{"compound": "wurtzite InP", "space_group": "P63mc", "system": "-2.4% uniaxial strain along [11-20]", "lab value": "unstrained InP (F-43m): volume = 25.27 Å³/atom (diffraction)", "method": "LDA", "volume per atom [Å3/atom]": 24.3}
{"compound": "Ti₂Ag₃", "space_group": "No. 12", "method": "PBEsol", "volume per atom [Å3/atom]": 16.5}
{"compound": "Ta₂AsPO₁₀", "space_group": "No. 115", "method": "PBEsol", "static dielectric constant ε0": 15.9}
{"compound": "ordered Hf₀.₅Zr₀.₅S₂", "space_group": "No. 10", "system": "(001) plane strained biaxially by -0.8%", "method": "r²SCAN+D3(BJ)", "theoretical minimum direct band gap [eV]": 1.331}
{"compound": "Ta₃In", "space_group": "No. 65", "method": "HSEsol+SOC", "theoretical energy band gap [eV]": 0.00}
{"compound": "MgIn2SnO6", "space_group": "R3", "method": "HSE06", "theoretical energy band gap [eV]": 3.46}
{"compound": "MoReS₃Se", "space_group": "No. 156", "method": "rVV10", "bulk modulus B0 [GPa]": 52}
{"compound": "LiCaP", "space_group": "No. 129", "method": "r²SCAN0", "theoretical minimum direct band gap [eV]": 2.770}